Calculated properties

When YScN2 (P4/mmm) is calculated with PBEsol, the lattice constant a is 3.315 Å, the unit-cell parameter c is 4.675 Å, the mass density is 5.233 g/cm^3 and the mean nearest-neighbor separation is 2.337 Å.
When rhombohedral Al<sub>7</sub>P<sub>2</sub>As<sub>5</sub> (R3m, #160) ((0001) biaxial strain, ε = +0.5%) is calculated with PBE, the lattice constant a is 4.028 Å, the unit-cell parameter c is 68.52 Å, the mass density is 3.236 g/cm^3, the mean nearest-neighbor separation is 2.443 Å, the min. P–1NN distance is 2.388 Å and the longest center-to-vertex distance in the P coordination polyhedron is 2.439 Å.
When PdPtSi2 (P21/m) (-1% uniaxial strain along [010]) is calculated with PBEsol, the lattice constant a is 5.563 Å, the cell parameter along the b axis is 3.519 Å, the unit-cell parameter c is 6.005 Å, the mass density is 10.11 g/cm^3, the mean nearest-neighbor separation is 2.427 Å and the min. Pt–1NN distance is 2.432 Å.
We ran PBE on SnMgO2 (P4/nmm) and found that its lattice constant a is 3.129 Å, its unit-cell parameter c is 11.66 Å, its mass density is 5.091 g/cm^3 and its mean nearest-neighbor separation is 2.157 Å.
We ran PBEsol on orthorhombic HfTaNbN<sub>3</sub> (Imm2, #44) (under an applied pressure of 4 GPa) and found that its lattice constant a is 3.094 Å, its cell parameter along the b axis is 4.381 Å, its unit-cell parameter c is 9.445 Å, its mass density is 12.82 g/cm^3, its mean nearest-neighbor separation is 2.175 Å and its min. Hf–1NN distance is 2.161 Å.
We ran rev-vdW-DF2 on trigonal Pt<sub>2</sub>Se<sub>3</sub>Te (P3m1, #156) ((0001) biaxial strain, ε = -2.4%) and found that its lattice constant a is 3.577 Å, its unit-cell parameter c is 11.57 Å, its mass density is 9.780 g/cm^3, its mean nearest-neighbor separation is 2.598 Å, its min. Te–1NN distance is 2.702 Å and its longest center-to-vertex distance in the Te coordination polyhedron is 2.702 Å.
We ran PBEsol on tetragonal PbGa<sub>4</sub> (P4/nbm, #125) (remark: doubtful) and found that its lattice constant a is 5.347 Å and its unit-cell parameter c is 7.467 Å.
When KNbCl6 (P21) is calculated with PBE+D3(BJ), the lattice constant a is 6.729 Å, the cell parameter along the b axis is 10.25 Å, the unit-cell parameter c is 6.729 Å, the mass density is 2.467 g/cm^3, the mean nearest-neighbor separation is 2.474 Å and the conventional unit-cell parameter β is 90.02 degrees.
When orthorhombic Cu<sub>3</sub>CSe (Amm2, #38) (uniaxially strained by +1.6% along [010]) is calculated with PBE, the lattice constant a is 3.972 Å, the cell parameter along the b axis is 6.233 Å, the unit-cell parameter c is 5.287 Å, the mass density is 7.147 g/cm^3, the mean nearest-neighbor separation is 2.119 Å and the min. Cu–1NN distance is 2.002 Å.
When rhombohedral Sc<sub>3</sub>InN<sub>4</sub> (R-3m, #166) (under an applied pressure of 5 GPa) is calculated with PBEsol, the lattice constant a is 3.183 Å, the unit-cell parameter c is 30.84 Å, the mass density is 5.628 g/cm^3, the mean nearest-neighbor separation is 2.229 Å, the min. Sc–1NN distance is 2.209 Å and the longest center-to-vertex distance in the Sc coordination polyhedron is 2.239 Å.
When cubic perovskite barium ruthenium trioxide (uniaxially strained by +2% along [111]) is calculated with PBEsol, the lattice constant a is 3.983 Å, the mass density is 7.528 g/cm^3, the mean nearest-neighbor separation is 2.152 Å, the min. Ba–1NN distance is 2.793 Å, the longest center-to-vertex distance in the Ba coordination polyhedron is 2.840 Å and the average transverse strain is -0.549 %. Experiment gives unstrained BaRuO3 (Pm-3m) a = 4.006 Å (powder X-ray diffraction).
We ran PBE+D3(BJ) on BiSbTe3 (C2/m) and found that its lattice constant a is 15.32 Å, its cell parameter along the b axis is 4.272 Å, its unit-cell parameter c is 9.744 Å, its mass density is 7.453 g/cm^3, its mean nearest-neighbor separation is 2.931 Å and its conventional unit-cell parameter β is 94.27 degrees.
We ran PBE on Al3BN4 (Pm) (at 4 GPa) and found that its lattice constant a is 4.779 Å, its cell parameter along the b axis is 2.987 Å, its unit-cell parameter c is 5.196 Å, its mass density is 3.309 g/cm^3, its mean nearest-neighbor separation is 1.732 Å and its min. Al–1NN distance is 1.833 Å.
We ran PBE on rhombohedral Cd<sub>7</sub>S<sub>5</sub>Se<sub>2</sub> (R3m, #160) ((0001) biaxial strain, ε = -3%) and found that its lattice constant a is 4.122 Å, its unit-cell parameter c is 74.79 Å, its mass density is 5.002 g/cm^3, its mean nearest-neighbor separation is 2.568 Å, its min. Cd–1NN distance is 2.548 Å and its longest center-to-vertex distance in the Cd coordination polyhedron is 2.666 Å.
When rhombohedral Ti<sub>5</sub>RuAlC<sub>3</sub> (R3m, #160) (uniaxially strained by +1% along [0001]) is calculated with LDA, the lattice constant a is 2.989 Å, the unit-cell parameter c is 47.16 Å, the mass density is 5.508 g/cm^3, the mean nearest-neighbor separation is 2.210 Å, the min. Al–1NN distance is 2.856 Å and the longest center-to-vertex distance in the Al coordination polyhedron is 2.989 Å.
When rhombohedral CoCu (R-3m, #166) is calculated with PBE, the lattice constant a is 2.496 Å, the unit-cell parameter c is 12.72 Å, the mass density is 8.890 g/cm^3, the mean nearest-neighbor separation is 2.496 Å, the min. Co–1NN distance is 2.496 Å and the longest center-to-vertex distance in the Co coordination polyhedron is 2.563 Å.